| crystal | symmetry | case | experiment | functional | remark | result |
|---|---|---|---|---|---|---|
| ordered InSe0.5S0.5 | P4/nmm, no. 129 | (2+2) SL | - | DFT-PBEsol | - | ΔE_f -0.45 eV/atom |
| Sc3C | R-3m, no. 166 | - | - | RPA@r²SCAN | doubtful: it includes the strain energy of another functional's geometry | ΔE_f -0.33 eV/atom |
| RbKNb2O6 | Amm2 | 2 + 2 superlattice | - | DFT-HSE06 | - | ΔE_f -2.61 eV/atom |
| Mn5Fe | Cmmm, no. 65 | - | - | MEAM (force field) | - | cell volume per atom 12.4 Å3/atom |
| ordered Pd2AgZn0.5Hg0.5 | P4/mmm, no. 123 | (1+1) SL | - | SCAN | - | electronic density of states near the Fermi level (within about 0.4 eV) 0.263 states/eV per atom |
| TaAlSi | Pmn21, no. 31 | (2+2) SL | - | DFT-HSE06 | - | computed E_gap 0.00 eV |
| ordered Hf2In0.5Ga0.5C | P-3m1, no. 164 | (3+3) SL | - | PET-MAD-S 1.6 (machine-learned potential) | - | cell volume per atom 16.8 Å3/atom |
| Ti6SnPb | F4132, no. 210 | (2+2) SL | - | DFT-PBEsol | - | ΔE_f -0.25 eV/atom |
| PdCd4Au2 | P-4m2, no. 115 | - | - | TASK | - | computed E_gap 0.00 eV |
| Ba2Mg4CoPt | Amm2, no. 38 | (1+1) SL | - | DFT-HSE06 | - | electronic density of states near the Fermi level (within about 0.4 eV) 0.474 states/eV per atom; spin polarization near the Fermi level 0.80 %; maximum local spin moment 1.925 μB |
| TaRh | Pmma, no. 51 | - | TaRh (phase not stated): band gap 0 eV (a metal, no gap) | DFT-HSE06 | - | computed E_gap 0.00 eV |
| Ba2Cu2BiAs | P-6m2, no. 187 | (1+1) SL | - | DFT-PBEsol | - | electronic density of states near the Fermi level (within about 0.4 eV) 0.303 states/eV per atom |
| ordered MnCoSi0.5Ge0.5 | P-6m2, no. 187 | (1+1) SL | - | DFT-PBEsol | - | electronic density of states near the Fermi level (within about 0.4 eV) 0.797 states/eV per atom; spin polarization near the Fermi level -14.69 %; maximum local spin moment 2.289 μB; magnetocrystalline anisotropy energy E_MCA (positive favors an easy axis) -0.027 meV per atom; magneto-crystalline anisotropy energy (MAE) per volume (positive values favour an easy axis) -0.379 MJ/m³; orbital magnetic moment of the most magnetic element 0.013 μB |
| K2TiCl5 | P4/mmm, no. 123 | - | - | DFT-PBEsol | - | electronic density of states near the Fermi level (within about 0.4 eV) 0.344 states/eV per atom; spin polarization near the Fermi level 92.22 %; maximum local spin moment 0.728 μB |
| fluorite-type PtAl2 | Fm-3m, no. 225 | - | formation enthalpy -252 kJ/mol (quoted from the de Boer and Pretorius compilations) | SCAN+rVV10 | - | ΔE_f -1.16 eV/atom |
| SrCaTi2O6 | P4/mmm | 1 + 1 superlattice | - | DD-r²SCANH | - | median optical excitation energy 8.275 eV |
| Fe2NiGa inverse Heusler alloy | - | - | Fe2NiGa (Fm-3m): volume 12.07 Å³/atom (diffraction) | DFT (LDA) | - | cell volume per atom 11.0 Å3/atom |
| V3Mo3RhGa | R-3, no. 148 | (2+2) SL | - | DFT-r2SCAN | - | theoretical density 8.884 g cm⁻³; mean nearest-neighbour distance 2.463 Å; unit cell dimension a 6.877 Å; c-axis length 16.80 Å; V–neighbour distance averaged over the 14 closest atoms 2.816 Å; Mo–neighbour distance averaged over the 14 closest atoms 2.831 Å |
| AgAuAl2S4 | P3m1, no. 156 | (3+3) SL | - | DFT-HSE06 | doubtful | hole effective mass m_h* harmonically averaged over directions 0.933 m0 |
| ordered Sr0.5Ca0.5Co2Ga2 | P2/c, no. 13 | (2+2) SL | - | r²SCAN+rVV10 | - | ΔE_f -0.14 eV/atom |
| Mg4Ag6InHg | P2/m, no. 10 | (1+1) SL | - | MACE-MPA-0 (machine-learned potential) | - | K_0 62 GPa |
| ordered Ta0.5Nb0.5S2 | P-6m2, no. 187 | (1+1) SL | - | DFT (LDA) | - | electronic density of states near the Fermi level (within about 0.4 eV) 0.685 states/eV per atom |
| Lu3AlO | Pm-3m, no. 221 | - | - | DFT-PBEsol | - | electronic density of states near the Fermi level (within about 0.4 eV) 0.594 states/eV per atom |
| TiNbPd4Al2 | P-6m2, no. 187 | (1+1) SL | - | DFT-r2SCAN | - | theoretical density 8.075 g cm⁻³; mean nearest-neighbour distance 2.597 Å; unit cell dimension a 4.225 Å; c-axis length 8.253 Å; Nb–neighbour distance averaged over the 8 closest atoms 2.785 Å; Ti–neighbour distance averaged over the 8 closest atoms 2.785 Å |
| AuIn2Sn2Sb | P2/c, no. 13 | (2+2) SL | - | DFT-PBEsol | - | cell volume per atom 27.1 Å3/atom |
| Pd4Au | Immm, no. 71 | - | - | EAM (force field) | - | cell volume per atom 15.2 Å3/atom |
| cubic BAs | - | - | - | mBJ | - | hole effective mass m_h* harmonically averaged over directions 0.257 m0; median optical excitation energy 6.116 eV |
| KAuAl2O4 | P-3m1 | 2 + 2 superlattice | - | HLE17 | - | electron band mass 0.97 m0 |
| ordered Mg0.75Zn0.25Se0.5S0.5 | Cmm2, no. 35 | (1+1) SL | - | GW (G0W0 from PBEsol) | - | median optical excitation energy 7.793 eV |
| Ti2PSe2 | - | atomically thin sheet | - | r²SCAN+D3(BJ) | - | electronic density of states near the Fermi level (within about 0.2 eV) 0.385 states/eV per atom |
| cubic perovskite BaSnO3 | - | - | - | SevenNet-l3i5 (machine-learned potential) | - | ΔE_f -2.18 eV/atom |
| chalcopyrite MgSiAs2 | I-42d, no. 122 | - | - | SCAN+rVV10 | - | cell volume per atom 23.2 Å3/atom |